In experiments on LaCuW2O8 (P-1), the volume is 13.50 Å³/atom (diffraction). When triclinic LaCuW2O8 (P-1, No. 2) is calculated with r2SCAN, the volume is 13.6 Å³ per atom.

In the lab, CsBeAsO4 (Pna21) shows a volume of 15.20 Å³/atom (293 K, diffraction). We ran r2SCAN on CsBeAsO4 (Pna21) and found that its volume is 15.4 Å³ per atom.

When hexagonal Y3Sc2Ge3 (P63/mcm, No. 193) is calculated with r2SCAN, the volume is 23.0 Å³ per atom.

We ran r2SCAN on rhombohedral Ta2W4Mo (R-3m, No. 166) and found that its volume is 16.4 Å³ per atom.

When La3ZnO (Imma) is calculated with r²SCAN+rVV10, the volume is 24.9 Å³ per atom.

When Ag16MgCd7Si8S32 (Cm) is calculated with r²SCANh, the volume is 22.2 Å³ per atom.

When Cu2ZnGeTe2S2 (C2) is calculated with r2SCAN, the volume is 22.5 Å³ per atom.

When rhombohedral Bi3AsTe6 (R3m, No. 160) is calculated with r²SCAN+D4, the volume is 33.6 Å³ per atom.

When orthorhombic CaNiGa4 (Cmcm, No. 63) is calculated with r2SCAN, the volume is 17.1 Å³ per atom.

We ran r2SCAN on orthorhombic V4GaC2 (Cmcm, No. 63) and found that its volume is 11.2 Å³ per atom.

We ran r2SCAN on orthorhombic BaGaN (Cmcm, No. 63) and found that its volume is 22.7 Å³ per atom.

When BaBiO3 (C2/m) is measured, the volume is 16.42 Å³/atom (diffraction). We ran r2SCAN on BaBiO3 (R3) and found that its volume is 18.2 Å³ per atom.

We ran r2SCAN on hexagonal ThCd3 (P63/mmc, No. 194) and found that its volume is 24.9 Å³ per atom.

We ran r2SCAN on monoclinic Ag2Cd3 (C2/m, No. 12) and found that its volume is 19.1 Å³ per atom.

We ran r2SCAN on rhombohedral Al53SbN54 (R3, No. 146) and found that its volume is 10.5 Å³ per atom.

Measurements on Si2ON2 (Cmc21) find a volume of 11.82 Å³/atom (diffraction). We ran r²SCAN+rVV10 on sinoite (Si2ON2) and found that its volume is 11.8 Å³ per atom.

We ran r2SCAN on tetragonal KNaSmTaO5 (P4/nmm, No. 129) and found that its volume is 14.8 Å³ per atom.

We ran r2SCAN on tetragonal SmHf2Rh3 (P4/mmm, No. 123) and found that its volume is 18.6 Å³ per atom.

When tetragonal Cd7SnSi8P16 (I-4, No. 82) (no spin) is calculated with r²SCANh, the volume is 21.4 Å³ per atom.

We ran r2SCAN on Th3Ru (Pnma) and found that its volume is 28.4 Å³ per atom.

When orthorhombic Sc4C2Se (Cmcm, No. 63) is calculated with r2SCAN, the volume is 16.1 Å³ per atom.

We ran r2SCAN on orthorhombic CsTeF5 (Pnma, No. 62) and found that its volume is 20.0 Å³ per atom.

In experiments on Ag2GeS3 (Cmc21), the volume is 22.06 Å³/atom (diffraction). We ran HSE06+D3 on orthorhombic Ag2GeS3 (Cmc21, No. 36) and found that its volume is 21.5 Å³ per atom.

We ran HSE06 on YNbN2 (P63/mmc) and found that its volume is 12.0 Å³ per atom.